1. weberite-type Ca2Sb2O7: SevenNet-0 (machine-learned potential) cell volume per atom 13 Å³ per atom; vs observed: Ca2Sb2O7 (Fd-3m): volume 12.27 Å³/atom (diffraction)
2. ordered Al0.5In0.5Sb (#38): DFT (LDA) (remark: doubtful: the cells may differ in a second way, such as a distortion that only some of them made, so their differences needn't come from the stated change) electronic density of states near the Fermi level (within about 0.4 eV) 0.396 states/eV per atom
3. Bi2S3 (#167), (0001) surface, 6.2 Å film: HSE12 calculated bandgap energy 1.9 eV; vs observed: bulk Bi2S3 (phase not stated): band gap 1.3 eV (direct, approximate)
4. Mg11SbZn6S18 (P1): Hartree-Fock calculated max. energy gap near E_F 7.442 eV, calculated energy separation between the highest filled and lowest empty states 7.442 eV